{"formula": "K3Cu2MgF9", "sg": "Cmcm", "xc": "r2SCAN meta-GGA", "V/N [Å3/atom]": 12.9}
{"formula": "orthorhombic InGeSbTe4", "sg": "Pnma, no. 62", "xc": "r2SCAN meta-GGA", "V/N [Å3/atom]": 33.0}
{"formula": "AgZn3", "sg": "Pnma", "xc": "r2SCAN meta-GGA", "V/N [Å3/atom]": 14.9}
{"formula": "orthorhombic Mo3C2H", "sg": "Immm, no. 71", "xc": "r2SCAN meta-GGA", "V/N [Å3/atom]": 9.8}
{"formula": "CuZnAsO4", "sg": "P31", "xc": "r²SCAN+U", "V/N [Å3/atom]": 14.2}
{"formula": "rhombohedral InTlSeS", "sg": "R3m, no. 160", "xc": "r2SCAN meta-GGA", "V/N [Å3/atom]": 25.7}
{"formula": "tetragonal AlZn2AgSe4", "sg": "I-4, no. 82", "xc": "HSE06+D3", "V/N [Å3/atom]": 22.9}
{"formula": "NaMo2O6", "sg": "P4/n", "xc": "r²SCAN+U", "V/N [Å3/atom]": 12.4}
{"formula": "hexagonal AlZn2Ag", "sg": "P-6m2, no. 187", "xc": "r2SCAN meta-GGA", "V/N [Å3/atom]": 15.6}
{"formula": "tetragonal NiBa4O5", "sg": "P4/nmm, no. 129", "xc": "r²SCAN+U", "V/N [Å3/atom]": 18.7}
{"formula": "monoclinic MoO5S", "sg": "P21/m, no. 11", "xc": "r²SCAN+U", "V/N [Å3/atom]": 12.6}
{"formula": "triclinic IrTe2", "xc": "r²SCAN+rVV10", "V/N [Å3/atom]": 24.3, "experiment": "IrTe2 (C2): volume 23.77 Å³/atom (100 K, diffraction)"}